Cr3Si-type Nb3Si by r²SCAN → modulus of elasticity in shear 79 GPa, elastic modulus 208 GPa
Al2CuKTe4 [I-4] by r²SCAN+rVV10 → calculated density 4.42 g/cm^3, energy above the convex hull of competing phases 176 meV atom⁻¹, E_coh per atom 3.32 eV/atom
In6S7 [P21/m] by perturbation theory (r²SCAN) → ε∞ (AMSET input) 8.8
Zn3Cu2Li19Si8 [R3m] by r²SCAN → magnetic moment 0.0 μB/atom
Si3C13 [P2] by r²SCAN+rVV10 → bandwidth of hyperbolic dispersion 0.43 eV, chroma in the L*a*b* color space 9, L* 59, a* (redness/greenness) -5, CIELAB b* -8, plasma energy (minimum over polarisation directions) 0.86 eV
Zr3ScC4 [Pm-3m] by r²SCAN → E_form -0.8 eV/atom
Ta7HfSbTeO25 [Amm2] by a calculation of effective masses (r²SCAN on HSE06's structure, without spin-orbit coupling) → DOS effective mass of electrons mde 0.62 mₑ, density of states effective mass of holes mdh 1.08 mₑ, avg. mh* 1.30 mₑ, smallest splitting between the lowest and next conduction bands near the conduction band minimum 2.05 eV, minimum directional electron effective mass 0.37 mₑ, energy of the lowest opposite-spin conduction state above the conduction band minimum 0.00 eV
WP (20-21) surface [P-6m2] by r²SCAN → E_surf 2.2 J/m²
TiCrTc2 [Fm-3m] by r²SCAN → magnetic moment 0.0 μB/atom
SiP [P-3m1] by HSE06 with spin-orbit coupling where it matters, over all directions → electron effective mass 0.39 mₑ
Ta2Se [C2/m] by r²SCAN → volume per atom 18 Å3/atom [experiment: Ta2Se (P4/nmm): volume = 18.67 Å³/atom (diffraction)]
WV2Sr3O9 [P4/mmm] by r²SCAN, from the optical spectrum → Drude plasma energy ħω_p 3.03 eV